Q: What does PBEsol give for neutral tin on the titanium site in hexagonal SnTi₃ (supercell of 24 atoms, under tin-rich conditions)?
A: The defect formation energy is -0.04 eV.

Task: estimate the PBEsol result for rhombohedral KS₃Ta (R3m) (remark: doubtful: the gap is so narrow that the bands may be inverted).
Answer: reciprocal of the direction-averaged inverse hole effective mass 0.657 m_0

Task: estimate the PBE result for the (11-20) surface plane of rhombohedral Al₄GaP₃Sb₂ (R3m) (8.1 Å thick film).
Answer: computed smallest valence-to-conduction band gap at the same k-point 1.176 eV

Q: What does PBE give for the (001) surface plane of monoclinic zinc tin trioxide (C2/m) (7.7 Å thick film)?
A: The CBM depth below vacuum is 6.02 eV.

Q: What does GFN1-xTB (tight binding) give for a neutral S vacancy (next to 3 W) in WMoS4 (P-6m2) (under +2.25% of biaxial strain in the (0001) plane, 24-atom cell)?
A: The computed largest eigenvalue gap in the neighborhood of the Fermi level is 0.228 eV and the computed energy gap between occupied and unoccupied states is 0.228 eV.
When undoped WMoS4 (alloy, P63/mmc) is measured, the band gap is 1.4 eV (photoluminescence at ambient conditions).

Q: What does MACE-MPA-0 (machine-learned potential) give for monoclinic C₃Ge₂Si₄Sn₃ (Cm) (remark: doubtful: it relaxed to a cell whose proportions differ from the given one's by over 8%)?
A: The E_form is 0.36 eV/atom.

Q: What does PET-OMAD-S (machine-learned potential) give for Sn3GeSb4 (P-3m1)?
A: The E_form is 0.05 eV/atom.

Q: What does PBE+D3 give for the (010) surface of AlB3N2P2 (Cm) (6.1 Å film)?
A: The computed bandgap energy is 1.04 eV.

Task: estimate the PBE+D3(BJ) result for tetragonal diindium pentatelluride (I4/m).
Answer: computed bandgap energy 0.79 eV

Task: estimate the MACE-MPA-0 (machine-learned potential) result for the (001) surface of Hg (Im-3m) (7.6 Å film).
Answer: surface energy σ 0.09 J/m2

Q: What does LDA give for a neutral hafnium vacancy (site 3 of 3) in trigonal C₆Hf₅Nb (P-3m1) (48 atoms per supercell, pure elements as reference)?
A: The defect formation energy is 8.72 eV.

Task: estimate the PBEsol result for the (001) surface plane of tetragonal Au₂Ti (I4/mmm) (4.2 Å thick film).
Answer: surface energy σ 1.72 J/m2

Q: What does PBEsol give for a neutral niobium vacancy in orthorhombic K₃Nb₂O₉Ta (Amm2) (30 atoms per supercell, pure elements as reference)?
A: The defect formation energy is 14.27 eV.

Q: What does LDA give for a sheet of orthorhombic boron nitride (Fmm2) (1-layer-thick film)?
A: The E_form is -1.51 eV/atom.

Task: estimate the PBEsol result for Pb3Si3N8 (C2).
Answer: DOS within ~0.4 eV of EF 0.050 states/eV per atom

Q: What does PBEsol give for the (110) surface plane of cubic Cl₆CsPtRb (F-43m) (14.7 Å thick film)?
A: The E_vac − E_VBM is 6.78 eV.